With r²SCANh, we obtain for Ca1 O6 Si2 V1 [C2/c, no. 15] a net spin moment of 0.0 μB per atom. With r²SCAN, we obtain for Rb2Al2Sb2O7 [P-3m1] an energy of the self-trapped electron level below the conduction band edge of 1.23 eV and a self-trapping energy of the electron polaron of 0.30 eV. Calculations on H2 La3 Pd3 Zn3 [P-62m, no. 189] (treated as non-magnetic) with r²SCAN yield a mass density of 7.56 g cm⁻³, a crystal binding energy relative to isolated atoms of 3.63 eV per atom and a D(E_F) of 0.64 per eV per atom. Calculations on Hf1 In1 N1 Ti1 [P-3m1, no. 164] with r²SCAN+rVV10 yield a net spin moment of 0.0 μB per atom. With r²SCAN, we obtain for the N1 Ta1 Ti1 (021) surface [Cmmm, no. 65] a specific surface energy of 2.4 J/m2. Calculations on Hf4Bi3Te [P-6m2] with r²SCAN yield a mass density of 11.60 g cm⁻³, an E_compound − E_competing phases of 149 meV/atom, a crystal binding energy relative to isolated atoms of 4.58 eV per atom and a D(E_F) of 0.70 per eV per atom. Calculations on praseodymium orthogallate (PrGaO3) [Pnma, no. 62] with HSE06 (remark: without spin-orbit coupling) yield a HSE06 minimum same-k energy spacing from the lowest conduction band to the next near the conduction band minimum (up to 5 eV) of 0.57 eV. Calculations on Ba3Cr2O8 [R-3m] with r²SCAN yield a V/N of 16 A^3/atom. Experimentally, Ba3Cr2O8 (R-3m) has a volume of 15.68 Å³/atom (296 K, diffraction).